Formula	Symmetry	System	measured	Method	Remark	Highest zone-center phonon [cm⁻¹]
ZrSiO4	Cmmm	at 12 GPa	ZrSiO4 (zircon, tetragonal, I41/amd) at ambient pressure: highest zone-centre phonon = 1008 cm⁻¹ (Raman spectroscopy)	PBEsol	without LO-TO splitting	888
zinc-blende CdSe	F-43m	-	zone-centre TO phonon = 169 cm⁻¹ (zincblende, 300 K)	PBEsol	without LO-TO splitting	168
hexagonal WS2	P63/mmc	+1.5% uniaxial strain along [1-100]	unstrained WS2 (P63/mmc): highest zone-centre phonon = 438.3 cm⁻¹ (powder, 300 K, infrared reflectance)	PBE+D3(BJ)	without LO-TO splitting	436
CsVBr3	P63/mmc	+1.5% biaxial strain in the (10-10) plane	-	r²SCAN	not the ground state; without LO-TO splitting	266
Sb	-	2D sheet	-	PET-OMat-S (machine-learned potential)	without LO-TO splitting	204
tetragonal ordered Hf0.25Zr0.75O2	I-42m	at 12 GPa	-	PBEsol	without LO-TO splitting	714
cubic TiC	-	+3% biaxial strain in the (111) plane, other dimensions held	-	GFN1-xTB (tight binding)	without LO-TO splitting	318
HfZr2SiO8	Cmm2	-	-	MACE-MPA-0 (machine-learned potential)	without LO-TO splitting	776
orthorhombic HfZrV2O8	C222	-	-	PET-OMat-S (machine-learned potential)	without LO-TO splitting	807
tetragonal ZrSnS4	P-4m2	-	-	PET-MAD-S 1.6 (machine-learned potential)	without LO-TO splitting	382
orthorhombic W2Ta	Fmmm	on the lattice of W2Mo	-	PBEsol	without LO-TO splitting	209
MgB2H8	P-3m1	-	-	PBE+D3(BJ)	without LO-TO splitting	2611
β-WSi2	-	-1.5% biaxial strain in the (0001) plane	WSi2 (I4/mmm): highest zone-centre phonon = 450 cm⁻¹ (film, Raman scattering)	PBE	without LO-TO splitting	426
hexagonal CaAgAs	P-62m	-1.6% biaxial strain in the (0001) plane	-	PBE+D3(BJ)	without LO-TO splitting	252
tetragonal AgInTe2	P-4m2	at 0.5 GPa	AgInTe2 (I-42d) at ambient pressure: highest zone-centre phonon = 168 cm⁻¹ (far-infrared reflectivity)	PET-MAD-S 1.6 (machine-learned potential)	without LO-TO splitting	174
hexagonal Sc2Nb2Al3	P6/mmm	-	-	PET-MAD-S 1.6 (machine-learned potential)	without LO-TO splitting	436
tiemannite (HgSe)	-	at 0.5 GPa	HgSe (F-43m) at ambient pressure: highest zone-centre phonon = 133 cm⁻¹ (90 K, Raman scattering)	Stillinger-Weber (force field)	without LO-TO splitting	218
chalcopyrite CuInSe2	I-42d	-3% uniaxial strain along [001], other dimensions held	unstrained CuInSe2 (I-42d): highest zone-centre phonon = 212 cm⁻¹ (unpolarised far-infrared reflectivity)	PBE	without LO-TO splitting	206
InSe	-	2D sheet, +2% biaxial strain in its plane	-	LDA	without LO-TO splitting	225
SrGeP2	P3m1	-	-	PET-OMat-S (machine-learned potential)	without LO-TO splitting	399
HfS2	-	2D sheet	-	MS2	without LO-TO splitting	329
cubic CuFe2Se4	Fd-3m	-	-	SevenNet-l3i5 (machine-learned potential)	without LO-TO splitting	303
ScCu2GaO4	P-3m1	-	-	SevenNet-l3i5+D3(BJ) (machine-learned potential)	without LO-TO splitting	748
hexagonal TiCu	P-6m2	-	-	EAM (force field)	doubtful: it relaxed to a cell whose proportions differ from the given one's by over 8%; without LO-TO splitting	282